Q: What does DFT (PBEsol) give for BaZn₂O₃ (space group Immm, No. 71)?
A: The computed band-gap energy is 1.55 eV.

Task: estimate the PET-OMat-S (machine-learned potential) result for Pb₅Si₄C₃ (space group Pm, No. 6).
Answer: frequency of the lowest Γ-point optical mode (negative values denote imaginary frequencies) 26.90 cm-1

Task: estimate the HSE03+SOC result for Nb2TaSiGe5 (space group C2) (+2.4% biaxial strain in the (001) plane).
Answer: computed band-gap energy 0.00 eV

Q: What does WC give for iron (Fe) (space group Fm3̄m, No. 225) (+0.5% [111] uniaxial strain) (remark: doubtful: differences from other cells or methods may come from unequal k-meshes, smearings or other settings)?
A: The maximum local spin moment is 0.380 Bohr magnetons.
In the lab, unstrained Fe (γ, Fm-3m) shows an ordered moment of 0.7 μB (for Fe, neutron diffraction).

Task: estimate the DFT (PBEsol) result for MnTi2S4 (space group C2/m) (at 2 GPa).
Answer: cell parameter a 12.59 Å, b 3.296 Å, length of lattice vector c 5.776 Å, density 4.343 g/cm³, mean nearest-neighbour (NN) spacing 2.344 Å and mean Mn-site bond distance (CN = 6) 2.335 Å

Q: What does EAM (force field) give for CoNi2Pd3 (space group R32)?
A: The mean atomic volume is 13.2 Å³ per atom.

Q: What does hybrid DFT (HSE06) give for InAlSe₂ (space group I4̄2d, No. 122) (under 1 GPa)?
A: The computed band-gap energy is 1.81 eV.

Task: estimate the PBEsol+DMFT result for MnNiGa₄ (space group P4/mmm, No. 123) (constrained to the MnNiSi₄ lattice).
Answer: computed band-gap energy 0.00 eV

Task: estimate the DFT-LDA result for V4Pt5Pd (space group P4/mmm) (remark: doubtful: it includes the strain energy of another functional's geometry).
Answer: E_f -0.51 eV per atom

Task: estimate the PET-OMAD-S (machine-learned potential) result for In₂GaAlSb₄ (space group P3m1, No. 156).
Answer: Hill shear modulus 22.06 GPa, VRH Young's modulus 56.77 GPa, elastic constant C11 74.13 GPa, elastic constant C12 32.34 GPa, elastic constant C13 24.23 GPa and elastic constant C33 89.63 GPa

Task: estimate the DFT (r2SCAN) result for Ta₃WB₃ (space group R3m, No. 160).
Answer: computed band-gap energy 0.00 eV

Q: What does HSE06+D3 give for C22H14N2 (space group P21/c) (at 2 GPa)?
A: The computed min. direct gap is 2.777 eV and the directionally averaged hole effective mass (harmonic mean) is 1.870 m_e.

Task: estimate the r²SCAN+D4 result for C₅H₅ClIN (space group P2₁/m, No. 11).
Answer: mean atomic volume 14.1 Å³ per atom
In experiments on C5H5ClIN (P21/m), the volume is 14.63 Å³/atom (295 K, diffraction).

Task: estimate the DFT (PBEsol) result for CrTa₂Se₄ (space group C2/m, No. 12).
Answer: computed band-gap energy 0.00 eV

Task: estimate the TASK result for C6H12N2S4 (space group P-1).
Answer: computed min. direct gap 0.873 eV

Task: estimate the PET-OMat-S (machine-learned potential) result for Co₄Ni₃Ga (space group I4/mmm, No. 139) (+1% isotropic strain within the (001) plane).
Answer: strain energy per atom 1.606 meV atom⁻¹ and mean in-plane normal stress in the tension-positive convention 2.243 GPa

Task: estimate the PET-OMat-S (machine-learned potential) result for CaSn₄Se₅ (space group R3̄m, No. 166).
Answer: frequency of the lowest Γ-point optical mode (negative values denote imaginary frequencies) 11.41 cm-1

Task: estimate the DFT-LDA result for UPd₂Si₂ (space group I4/mmm, No. 139) (+1.2% isotropic strain within the (001) plane).
Answer: total magnetic moment per atom 0.00 μB per atom

Task: estimate the DFT-LDA result for dizirconium silicide (Zr₂Si) (space group I4/mcm, No. 140).
Answer: mean density of states in a window of roughly ±0.2 eV centred on EF 0.519 states/eV per atom

Q: What does r²SCAN+D3(BJ) give for C₂H₆Zn (space group P2₁/c, No. 14) (under 1 GPa)?
A: The electron effective mass is 0.99 m_e.

Q: What does DFT (r2SCAN) give for Sc₆CrIr₅ (space group Immm, No. 71) (under 3 GPa)?
A: The mean density of states in a window of roughly ±0.4 eV centred on EF is 0.310 states/eV per atom, the electron spin polarization in an energy window around EF is 16.49 % and the maximum local spin moment is 3.568 Bohr magnetons.

Task: estimate the DFT (r2SCAN) result for CsAs4N3O6 (space group P6/mmm).
Answer: electron effective mass 0.43 m_e

Task: estimate the HSE12 result for VCr₇ (space group P4/mmm, No. 123) (remark: without LO-TO splitting).
Answer: highest phonon wavenumber at q = 0 (without LO–TO splitting) 397 cm-1

Task: estimate the DFT-LDA result for LiH₃O₂ (space group C2/m, No. 12) (+1.5% (001) biaxial strain, out-of-plane dimension fixed).
Answer: strain energy per atom 1.125 meV atom⁻¹ and mean in-plane normal stress in the tension-positive convention 1.732 GPa